Simulation summary

PBE predicts that KBiZr2O6 [P4/mmm] (remark: doubtful) has a direction-averaged hole mass mh (harmonic mean) of 1.792 mₑ.

PBE gives CsTlCl3 [Fm-3m] (biaxially strained by -1% in the (001) plane) a direction-averaged hole mass mh (harmonic mean) of 0.563 mₑ.

rev-vdW-DF2 gives W3MoSe8 [P-6m2] (+3% uniaxial strain along [11-20]) a direction-averaged hole mass mh (harmonic mean) of 0.885 mₑ, an E_strain of 9.202 meV/atom and a stress along the uniaxial loading direction (positive for tension) of 4.683 GPa.

r2SCAN predicts that cuprite Cu2O (biaxially strained by +1.2% in the (110) plane) has a direction-averaged hole mass mh (harmonic mean) of 0.434 mₑ, an E_strain of 0.560 meV/atom and an average in-plane normal stress (+ tensile, − compressive) of 0.550 GPa. Experimentally, unstrained Cu2O (cuprite, Pn-3m) has a hole mass of 0.7 m_e (single crystal, 1.2 K, magneto-absorption up to 32 T with exciton level fit).

PBEsol predicts that cubic perovskite CsCaF3 [Pm-3m] (remark: doubtful) has a direction-averaged hole mass mh (harmonic mean) of 3.346 mₑ.

PBE gives ordered SrHf0.5Ti0.5O3 [Pmm2] (biaxially strained by +1.5% in the (001) plane) a direction-averaged hole mass mh (harmonic mean) of 1.381 mₑ.

r2SCAN predicts that Cu2ZnTiS4 [Pmn21] has a direction-averaged hole mass mh (harmonic mean) of 0.938 mₑ and an energy per atom referenced to the I-42m structure of 3.34 meV/atom.

PBEsol predicts that BaPbHf2O6 [P4/mmm] (biaxially strained by +1.5% in the (110) plane) (remark: doubtful) has a direction-averaged hole mass mh (harmonic mean) of 1.512 mₑ.

TPSS predicts that TaNbO5 [Pm] (biaxially strained by +1.5% in the (001) plane) (remark: doubtful) has a direction-averaged hole mass mh (harmonic mean) of 2.172 mₑ.

PBE+D3(BJ) gives Bi2Te2Se [R3m] (+1.6% uniaxial strain along [1-100], other dimensions held) a direction-averaged hole mass mh (harmonic mean) of 0.109 mₑ, an E_strain of 1.918 meV/atom and a stress along the uniaxial loading direction (positive for tension) of 1.202 GPa.

PBEsol gives ordered Hf0.5Zr0.25Ti0.25O2 [Pm] (biaxially strained by -1.6% in the (001) plane) a direction-averaged hole mass mh (harmonic mean) of 1.528 mₑ, an E_strain of 4.950 meV/atom and an average in-plane normal stress (+ tensile, − compressive) of -4.373 GPa.

PBEsol gives PbGeO2 [Cmc21] (remark: doubtful) a direction-averaged hole mass mh (harmonic mean) of 2.048 mₑ.

PBEsol gives Al2CS [R3m] (-2.4% biaxial strain in the (0001) plane) (remark: doubtful) a direction-averaged hole mass mh (harmonic mean) of 0.513 mₑ.

PBE predicts that LiCaP [P-62m] has a direction-averaged hole mass mh (harmonic mean) of 0.328 mₑ.

LDA gives Ge3Si3N8 [R3] (-1.6% biaxial strain in the (0001) plane) (remark: doubtful) a direction-averaged hole mass mh (harmonic mean) of 1.291 mₑ and an E_strain of 9.578 meV/atom.

PBEsol+D3 gives ordered Cd0.5Zn0.5S [P3m1] a direction-averaged hole mass mh (harmonic mean) of 0.419 mₑ.

r2SCAN gives rhodochrosite (MnCO3) (biaxially strained by -0.5% in the (10-10) plane) (remark: doubtful) a direction-averaged hole mass mh (harmonic mean) of 3.710 mₑ.

LDA predicts that Mg2Cd3HgTe6 [Cm] has a direction-averaged hole mass mh (harmonic mean) of 0.184 mₑ.

PBE predicts that ordered Ga0.5Al1.5O3 [R3] has a direction-averaged hole mass mh (harmonic mean) of 1.786 mₑ.

PBEsol gives a 2D sheet of ordered GeSe0.25S1.75 (at the lattice parameters of Sn4SeS7) a direction-averaged hole mass mh (harmonic mean) of 1.816 mₑ.

PBEsol predicts that Cd2SSe [P3m1] (+1% biaxial strain in the (0001) plane, other dimensions held) has a direction-averaged hole mass mh (harmonic mean) of 0.210 mₑ, an E_strain of 1.996 meV/atom and an average in-plane normal stress (+ tensile, − compressive) of 1.211 GPa.

PBEsol predicts that ordered K0.5Li0.5NbO3 [C2] (biaxially strained by +0.8% in the (001) plane) (remark: doubtful) has a direction-averaged hole mass mh (harmonic mean) of 1.812 mₑ.

PBEsol predicts that ordered MgHf0.5Ti0.5O3 [Fm-3m] (remark: doubtful) has a direction-averaged hole mass mh (harmonic mean) of 1.498 mₑ.

PBE gives ordered LiTa0.5Nb0.5O3 [R-3] (biaxially strained by +1.5% in the (0001) plane) a direction-averaged hole mass mh (harmonic mean) of 1.799 mₑ.